trigonal HfPt3S8 [P-3m1], +1.5% biaxial strain in the (0001) plane; MACE-MPA-0+D3(BJ) (machine-learned potential) (remark: without LO-TO splitting); highest Γ-point phonon frequency 327 cm⁻¹
tetragonal Ti4RhPd [P4/mmm]; r2SCAN (remark: without LO-TO splitting); highest Γ-point phonon frequency 329 cm⁻¹
monoclinic Al2Te3 [Cc], at 0.5 GPa; r2SCAN (remark: without LO-TO splitting); highest Γ-point phonon frequency 361 cm⁻¹
tetragonal TaRh3Zn2 [P4/mmm]; PBEsol (remark: without LO-TO splitting); highest Γ-point phonon frequency 219 cm⁻¹
tetragonal Hf2Mo [I4/mmm], on the lattice of Ti2Mo; PET-OMat-S (machine-learned potential) (remark: without LO-TO splitting); highest Γ-point phonon frequency 191 cm⁻¹
orthorhombic AsH [Ama2]; PET-OMat-S+D3(BJ) (machine-learned potential) (remark: doubtful: it relaxed to a cell whose proportions differ from the given one's by over 8%; without LO-TO splitting); highest Γ-point phonon frequency 2065 cm⁻¹
hexagonal HfMoS2Te2 [P-6m2]; rVV10 (remark: without LO-TO splitting); highest Γ-point phonon frequency 357 cm⁻¹
monoclinic In5N3As2 [C2]; PBEsol (remark: without LO-TO splitting); highest Γ-point phonon frequency 506 cm⁻¹
trigonal Hg2PtCu3 [P-3m1]; HSEsol+SOC (remark: without LO-TO splitting); highest Γ-point phonon frequency 181 cm⁻¹
trigonal InGa3Te2S2 [P3m1], +3.38% shear strain between [1-100] and [11-20]; PET-MAD-S 1.6+D3(BJ) (machine-learned potential) (remark: without LO-TO splitting); highest Γ-point phonon frequency 311 cm⁻¹
monoclinic NbAs2 [C2/m], +1% biaxial strain in the (001) plane; PBEsol (remark: without LO-TO splitting); highest Γ-point phonon frequency 288 cm⁻¹; vs measured: unstrained NbAs2 (monoclinic, C2/m): highest zone-centre phonon 300 cm⁻¹ (single crystal, 10 K, polarized Raman scattering)
TiPdIn [P63/mmc]; MACE-MPA-0 (machine-learned potential) (remark: without LO-TO splitting); highest Γ-point phonon frequency 189 cm⁻¹
cubic MgHfPt2 [Fm-3m]; PET-OMAD-S (machine-learned potential) (remark: without LO-TO splitting); highest Γ-point phonon frequency 269 cm⁻¹
rhombohedral MgHfN2 [R-3m], at 7.5 GPa; r2SCAN (remark: without LO-TO splitting); highest Γ-point phonon frequency 691 cm⁻¹
cubic ZnRh2In [Fm-3m]; LDA (remark: without LO-TO splitting); highest Γ-point phonon frequency 217 cm⁻¹
BeCd2Hg2Se5 [I-4m2]; PBEsol (remark: without LO-TO splitting); highest Γ-point phonon frequency 448 cm⁻¹
tetragonal ScZr2NbO8 [I-4]; PBEsol (remark: without LO-TO splitting); highest Γ-point phonon frequency 776 cm⁻¹
trigonal Cu2HfP2 [P-3m1]; HSE03 (remark: without LO-TO splitting); highest Γ-point phonon frequency 350 cm⁻¹
hexagonal Ti2VB6 [P6/mmm]; MACE-MPA-0 (machine-learned potential) (remark: without LO-TO splitting); highest Γ-point phonon frequency 969 cm⁻¹
cubic TiNbVW [F-43m], at 4.5 GPa; MACE-MPA-0 (machine-learned potential) (remark: without LO-TO splitting); highest Γ-point phonon frequency 260 cm⁻¹
tetragonal MgCd4O5 [I-4]; r2SCAN (remark: without LO-TO splitting); highest Γ-point phonon frequency 518 cm⁻¹
ZrNi2Hg3 [P6/mmm]; PET-OMat-S (machine-learned potential) (remark: without LO-TO splitting); highest Γ-point phonon frequency 254 cm⁻¹
Cs3RbAuI2Cl [Pm]; r2SCAN+D4 (remark: without LO-TO splitting); highest Γ-point phonon frequency 109 cm⁻¹
hexagonal LiZnAs [P63mc]; PET-OMAD-S (machine-learned potential) (remark: without LO-TO splitting); highest Γ-point phonon frequency 313 cm⁻¹